Computed values

When tetragonal intermetallic MnNi14Sn (#123) is calculated with DFT-PBEsol, the density of electronic states g(E) within roughly 0.4 eV on either side of the Fermi level is 1.372 states/eV per atom, the spin polarisation near the Fermi level is -39.91 % and the maximum local spin moment is 3.186 Bohr magnetons.
When trigonal intermetallic Mg3Y2Au4 (#164) is calculated with r2SCAN+D3(BJ), the cell volume per atom is 20.6 Å3/atom.
When the (110) face of orthorhombic copper germanium selenide (#36) (11.7 Å thin film) is calculated with DFT-HSE06, the theoretical direct band gap is 1.453 eV. In the lab, bulk Cu2GeSe3 (Imm2) shows a band gap of 0.78 eV.
We ran r2SCAN+rVV10 on the (100) face of orthorhombic barium calcium cadmium arsenide (BaCaCdAs2) (#36) (8.8 Å thin film) and found that its EA is 2.87 eV.
When the (110) face of thortveitite-type calcium pyroarsenate (11.1 Å thin film) is calculated with HISS (remark: doubtful: the cells may differ in a second way, such as a distortion that only some of them made, so their differences needn't come from the stated change), the theoretical E_gap is 6.69 eV.
When the (001) face of tetragonal zirconium cobalt phosphide (ZrCo4P2) (#136) (3.5 Å thin film) is calculated with DFT-r2SCAN (remark: doubtful), the work function is 4.30 eV.
We ran DFT-r2SCAN on O-site F (FO) in cubic potassium lanthanum tantalum oxide (KLaTa2O6) (#225) (8.33% F substitution) and found that its density of electronic states g(E) within roughly 0.4 eV on either side of the Fermi level is 0.271 states/eV per atom.
When the (001) face of cubic calcium tin fluoride (CaSnF6) (#225) (4.2 Å thin film) is calculated with DFT-PBEsol, the EA is 3.42 eV.